According to rev-vdW-DF2, GaInS3 (space group Cmc2_1) (-0.5% axial strain in the [001] direction) has a V/N of 22.5 A^3/atom.
At the HSE06+D3(BJ) level, Si3GeO8 (space group I-42m) shows a calculated smallest valence-to-conduction band gap at the same k-point of 6.278 eV.
At the HSE12 level, TaCr3Cu2S8 (space group R-3m) (remark: not the ground state) shows a V/N of 17.8 A^3/atom.
According to rev-vdW-DF2, Zr3TiHf2Ge4 (space group Amm2) has a D(E) averaged from about 0.2 eV below to about 0.2 eV above EF of 0.804 states/eV per atom.
According to hybrid DFT (HSE06), Pd5Re3 (space group Cmmm) has a D(E) averaged from about 0.4 eV below to about 0.4 eV above EF of 0.848 states/eV per atom.
As measured, In2O3 (Ia-3) at ambient pressure has a density of 7.2 g/cm³. At the DFT (r2SCAN) level, In2O3 (space group C2/m) (at a pressure of 2 GPa) shows a lattice parameter a of 13.63 Å, a b of 3.299 Å, a lattice parameter c of 8.288 Å, a theoretical density of 7.569 g/cm^3, an average nearest-neighbor distance ⟨dNN⟩ of 2.133 Å and a min. In–1NN distance of 2.077 Å.
At the PET-OMat-S (machine-learned potential) level, HgLi2SiSSe3 (space group Cm) (Cm ordering, 67% unlike pairs) shows a V/N of 23.8 A^3/atom.
At the PET-OMAD-S (machine-learned potential) level, Cd2PbSeTe2 (space group P3m1) (remark: without LO-TO splitting) shows a top zone-centre optical mode of 179 cm^-1.
At the hybrid DFT (HSE06) level, FeSi2 (space group Cmce) shows an effective mass of electrons of 2.77 m0.
According to TASK, Ag2MgSiTeSe3 (space group Cc) has a D(E) averaged from about 0.4 eV below to about 0.4 eV above EF of 0.346 states/eV per atom.
According to rVV10, SiClF3 (space group Cmc2_1) (at a pressure of 3 GPa) (remark: doubtful) has a direction-averaged hole mass mh (harmonic mean) of 2.841 m0.
At the DFT (r2SCAN) level, Al3NiIn3Ge2 (space group P-62m) shows an E_form of -0.03 eV/atom.
At the DFT (r2SCAN) level, Ca4P2BrI (space group R-3m) shows a direction-averaged hole mass mh (harmonic mean) of 0.762 m0, a G_Hill of 23.84 GPa, a polycrystalline Young's modulus (Hill) of 58.93 GPa, an elastic constant C11 of 79.40 GPa and an elastic constant C12 of 21.91 GPa.
At the EAM (force field) level, Pd8Al (space group I4/mmm) (at 3 GPa) shows a V/N of 14.7 A^3/atom.
According to PET-MAD-S 1.6 (machine-learned potential), CuNb6P2 (space group P-62m) has a V/N of 16.0 A^3/atom.
At the rVV10 level, C12H24P2Te2 (space group P-1) shows an E_form of -0.09 eV/atom.
According to PET-MAD-S 1.6+D3(BJ) (machine-learned potential), KCN (space group Cc) (at a pressure of 0.5 GPa) has a V/N of 21.7 A^3/atom.
According to DFT-PBEsol, Bi2CuFeO6 (space group R3) (remark: not the ground state; doubtful: the gap is so narrow that the bands may be crossed or inverted) has a calculated VBM–CBM gap of 0.02 eV.
At the DFT (r2SCAN) level, Y2InSc4As7 (space group R-3m) (at a pressure of 4.5 GPa) shows a V/N of 21.1 A^3/atom.
According to vdW-DF-C09, VNb2Ta2C5 (space group R3m) (+1.5% (0001) biaxial strain) has a D(E) averaged from about 0.2 eV below to about 0.2 eV above EF of 0.379 states/eV per atom.
According to DFT (LDA), InOsHf2 (space group P4/mmm) has a V/N of 18.6 A^3/atom.
At the SevenNet-l3i5 (machine-learned potential) level, Fe9Y2La (space group R-3m) shows a compression modulus of 99 GPa.
At the r2SCAN+rVV10 level, Pb4Cd2O4BrCl3 (space group P1) (+1.5% biaxial strain in the (010) plane, other dimensions held) shows a calculated smallest valence-to-conduction band gap at the same k-point of 2.833 eV.
Measurements on unstrained VLi3O4 (Pmn21) find an optical gap of 3.87 eV (single crystal, UV-visible transmission edge). At the DFT (LDA) level, VLi3O4 (space group P2/c) (-3% [010] uniaxial strain, lateral dimensions fixed) shows a calculated VBM–CBM gap of 2.32 eV.
According to hybrid DFT (HSE06), Bi2ZnNa4 (space group R-3m) has a V/N of 34.4 A^3/atom.
According to hybrid DFT (HSE06), ZrPr2O2 (space group I4/mmm) (remark: doubtful: it relaxed to a cell whose proportions differ from the given one's by over 8%) has a magnetic moment of 1.57 Bohr magnetons per atom.
According to DFT (r2SCAN), AuCaF5 (space group P-1) has a total (electronic + ionic) dielectric constant of 6.4.
When unstrained Si (Fd-3m) is measured, the electron mass is 0.26 mₑ (a conductivity mass). According to DFT (r2SCAN), Si (space group C2/m) (+3.6% biaxial strain in the (010) plane, other dimensions held) has an effective mass of electrons of 0.28 m0.
According to MACE-MPA-0 (machine-learned potential), Mg4RbPAs2 (space group P4/mmm) has a lowest optical phonon frequency at Γ (imaginary shown as negative) of 26.92 cm^-1.
At the optB88-vdW level, CH4 (space group I-43m) shows a calculated VBM–CBM gap of 7.70 eV.
According to hybrid DFT (HSE06), Ca2SbPO6 (space group Cmcm) has a calculated smallest valence-to-conduction band gap at the same k-point of 4.198 eV and a direction-averaged hole mass mh (harmonic mean) of 3.375 m0.
As measured, HgCl2 (Pnma) has a band gap of 4.4 eV. According to hybrid DFT (HSE06), HgCl2 (space group R-3m) has a calculated smallest valence-to-conduction band gap at the same k-point of 3.385 eV.